Calculated properties

Nb$_2$B in Cmcm, orthorhombic, spin-orbit: if heavy / isotropic Eliashberg theory in r²SCAN / superconducting temperature by isotropic Eliashberg theory 0.6 K
barium pyrocarbonate (BaC$_2$O$_5$) in Pna2$_1$, orthorhombic / HSE06, of the electrons alone, at long wavelengths / birefringence 0.156 / refractive index 1.544
KMoO$_3$ in Pm$\bar{3}$m, cubic / r²SCAN+rVV10 / formation energy -2.3 eV/atom
Cs$_6$CdPb$_8$ in Pa$\bar{3}$, cubic, temperature: 300 / Boltzmann equation in r²SCAN+rVV10 / mean width of the phonons, as a share of their frequency, at 300 K by the Boltzmann equation in r2SCAN 8.21 %
cubic perovskite BaNbO3 in Pm-3m / r²SCAN / lowest plasma frequency of any direction 4.69 eV / highest plasma frequency of any direction 4.69 eV / plasma frequency along a 4.69 eV / plasma frequency along b 4.69 eV / plasma frequency along c 4.69 eV / root-mean-square Fermi velocity 6.82 10⁵ m/s
In$_8$As$_2$Se$_9$ in P3, trigonal / r²SCAN / electronic permittivity 6.88
K6LiCoTa4O12F6 in P-3m1 / r²SCAN+rVV10 / density 5.89 g/cm³ / energy above competing phases 31 meV/atom / cohesive energy 5.76 eV/atom
PtBS in P2$_1$/c, monoclinic, temperature: 300 / Boltzmann equation in PET-MAD, on a structure that the potential relaxed and DFT didn't / mean lattice thermal conductivity at 300 K by the Boltzmann equation in a learned potential 27.12 W/(m K) / lattice thermal conductivity in its best direction at 300 K by the Boltzmann equation in a learned potential 37.44 W/(m K) / lattice thermal conductivity in its worst direction at 300 K by the Boltzmann equation in a learned potential 16.03 W/(m K) / ratio of the best direction's lattice thermal conductivity to the worst's at 300 K by the Boltzmann equation in a learned potential 2.34 / mean lattice thermal conductivity with one isotope of each element at 300 K by the Boltzmann equation in a learned potential 27.68 W/(m K) / mean width of the phonons, as a share of their frequency, at 300 K by the Boltzmann equation in a learned potential 0.88 %
stannic fluoride (SnF$_4$) in I4/mmm, tetragonal / r²SCAN+rVV10 / lattice thermal conductivity along a at 300 K by the Boltzmann equation in r2SCAN 8.03 W/(m K) / lattice thermal conductivity along b at 300 K by the Boltzmann equation in r2SCAN 8.03 W/(m K) / lattice thermal conductivity along c at 300 K by the Boltzmann equation in r2SCAN 2.15 W/(m K) / free path beyond which half of the heat is carried at 300 K by the Boltzmann equation in r2SCAN 11.6 nm / mean lattice thermal conductivity with one isotope of each element at 300 K by the Boltzmann equation in r2SCAN 6.10 W/(m K) / share of the heat-carrying phonons' scattering that is by four-phonon collisions at 300 K by the Boltzmann equation in r2SCAN 14.8 %
BaPbV2O7 in P21/c / r²SCAN+rVV10 / density 5.52 g/cm³ / energy above competing phases 17 meV/atom / cohesive energy 5.84 eV/atom
discandium trisulfide (Sc$_2$S$_3$) in R$\bar{3}$c, rhombohedral / r²SCAN+rVV10 / formation energy -2.2 eV/atom [experiment: Sc2S3 (Fddd): formation enthalpy = -1171.5 kJ/mol (298 K)]
2H-copper(I) chromite, temperature: 300 / r²SCAN+U (remark: without scattering by spins) / lattice thermal conductivity in its best direction at 300 K by the Boltzmann equation in r2SCAN+U 77.81 W/(m K) / mean lattice thermal conductivity with one isotope of each element at 300 K by the Boltzmann equation in r2SCAN+U 69.66 W/(m K) / lattice thermal conductivity along a at 300 K by the Boltzmann equation in r2SCAN+U 62.82 W/(m K) / lattice thermal conductivity along b at 300 K by the Boltzmann equation in r2SCAN+U 62.82 W/(m K) / lattice thermal conductivity along c at 300 K by the Boltzmann equation in r2SCAN+U 77.81 W/(m K) [experiment: CuCrO2 (R-3m): thermal conductivity = 5.5 W/(m K) (polycrystal, 300 K)]